First-principles data

Hf2ZrS6 in P-3m1 by HSE06@PBE → theoretical band gap 1.70 eV
In₃Br₂I in P6̄m2, No. 187 by HSE06@PBE → theoretical band gap 1.24 eV
tetragonal perovskite strontium stannate by HSE06@PBE → theoretical band gap 3.45 eV [experiment: SrSnO3 (Pnma): optical gap 3.88 eV (298 K, direct allowed, undoped sample, UV-visible absorption)]
Sb₂TeSe in P3m1, No. 156 by DFT-r2SCAN (remark: doubtful: the gap is so narrow that the bands may be crossed or inverted) → theoretical band gap 0.06 eV
PbSrHfZrO₆ in F4̄3m, No. 216, on the lattice of BaSrHfZrO6 by DFT-PBE → theoretical band gap 2.89 eV
lithium sulfate (Li₂SO₄) in Fddd, No. 70 by B3LYP → theoretical band gap 8.49 eV
Sn₅SiGe₆ in P31m, No. 157, +4.5% shear strain between [1-100] and [11-20] by DFT-HSE06 (remark: doubtful: the step to a band edge, which was taken from another method's bands, may not hold here) → theoretical band gap 0.00 eV
B₃P₂As in I4̄m2, No. 119, -0.5% uniaxial strain along [100] by GW (G0W0@PBE) → theoretical band gap 1.76 eV
In₄Al₄P₄Sb₃As in R3m, No. 160, +0.5% biaxial strain in the (0001) plane by HSE06@PBE → theoretical band gap 0.76 eV
TiMoN₂O₂ in C2/m, No. 12 by DFT-HSE06 → theoretical band gap 2.59 eV
Pb₂HfTiO₆ in Amm2, No. 38 by PW91 → theoretical band gap 2.81 eV
Ba2CaWS6 in I4/m by GW (G0W0@PBEsol) → theoretical band gap 0.87 eV
W₂AuAl₅ in P4/mmm, No. 123 by DFT-PBE → theoretical band gap 0.00 eV
RbKSb₂O₆ in P4/mmm, No. 123 by DFT-PBEsol → theoretical band gap 0.00 eV
CuAu-ordered GaAlAs₂ in P4̄m2, No. 115, -1.5% uniaxial strain along [100] by r²SCAN+D4 → theoretical band gap 1.35 eV
B2 cesium bromide by DFT (LDA) → theoretical band gap 4.24 eV [experiment: band gap 7.3 eV]
Ga₄AsP₃ in P4̄3m, No. 215, -1.2% uniaxial strain along [110] by DFT-PBE → theoretical band gap 1.13 eV [experiment: GaP0.75As0.25 (alloy, F-43m): band gap 2.12 eV (300 K, indirect, single-crystal epitaxial film, optical measurement)]
LaYAl₂O₆ in I4̄2m, No. 121, at 1.5 GPa by DFT (LDA) → theoretical band gap 3.59 eV
TiWO₅ in Cc, No. 9, +2.4% biaxial strain in the (100) plane by DFT-HSE06 → theoretical band gap 3.48 eV
VH in Fm-3m, on the lattice of NiH by DFT-r2SCAN → theoretical band gap 0.00 eV
ScPb₂TaO₆ in Pmm2, No. 25 by revTPSS → theoretical band gap 2.57 eV
K₂MgHfO₄ in C2/m, No. 12 by GLLB-SC → theoretical band gap 7.02 eV
Al₆P₅As in C222, No. 21 by DFT-PBEsol → theoretical band gap 1.32 eV
PbCdS₂ in P4/mmm, No. 123 by LAK → theoretical band gap 0.00 eV
TiGe₂O₆ in C2, No. 5, +2.25% biaxial strain in the (001) plane by PBE0 → theoretical band gap 6.74 eV
Re₂AgIn in P4/mmm, No. 123 by DFT-PBE → theoretical band gap 0.00 eV
In₆TeSe₃S₂, sheet by DFT-r2SCAN → theoretical band gap 1.96 eV
Na₂Cd₃Se₄ in P4̄3m, No. 215 by DFT (LDA) → theoretical band gap 0.77 eV
high quartz (silica) by HSE06@PBE → theoretical band gap 7.38 eV [experiment: SiO2 (phase not stated): band gap 9.0 eV (indirect)]
CdZn₃O₄ in P3m1, No. 156, +4.5% uniaxial strain along [0001] by DFT-PBEsol (remark: doubtful: the gap is so narrow that the bands may be crossed or inverted) → theoretical band gap 0.03 eV [experiment: CdZn3O4 (alloy, P63mc): band gap 2.46 eV (film, near-band-edge luminescence)]
MgCdZn₆O₈ in Cm, No. 8, +1% biaxial strain in the (001) plane by PBE0@PBE → theoretical band gap 3.21 eV
GaAlPSb in R3m, +3% biaxial strain in the (10-10) plane by DFT-HSE06 (remark: doubtful: the step to a band edge, which was taken from another method's bands, may not hold here) → theoretical band gap 0.53 eV